GAM run on AgIrS2 [P-3m1, No. 164] finished: atomic volume = 18.6 Å³ per atom
PBEsol+DMFT run on Y3Ru2Cu [P4/mmm] finished: max. long-lived d moment (PM state) = 0.069 Bohr magnetons, maximum instantaneous local moment of a d shell = 1.449 Bohr magnetons, quasiparticle mass renormalisation = 1.078
evGW@r2SCAN run on InGaN2 [P3m1] finished: theoretical Eg = 1.38 eV; vs measured: In0.5Ga0.5N (alloy, wurtzite, P63mc): band gap = 1.75 eV (film, 295 K, optical absorption)
r2SCAN run on Mg2ZrS3O [Cm, No. 8] finished: static dielectric constant ε0 = 13.0
HSE06 run on YHfGe [P4/nmm, No. 129] finished: enthalpy of formation = -0.76 eV/atom
WC run on Cs2AgRhH6 [P-3m1, No. 164] finished: bulk modulus B0 = 23 GPa
r2SCAN run on GaVO4 [I41/a, No. 88] finished: average distance from each atom to its closest neighbor = 1.742 Å, unit-cell parameter a = 4.383 Å, mean Ga-site bond distance (CN = 8) = 2.480 Å
r2SCAN run on Ba2WO5 [C2/c, No. 15] finished: Voigt–Reuss–Hill shear modulus = 40.02 GPa, Hill Young's modulus EH = 105.0 GPa, highest zone-center phonon frequency of the computed cell = 837.5 1/cm, isotropic Poisson ratio (VRH) = 0.312, polycrystalline longitudinal sound velocity = 4.634 km/s, polycrystalline shear wave velocity = 2.424 km/s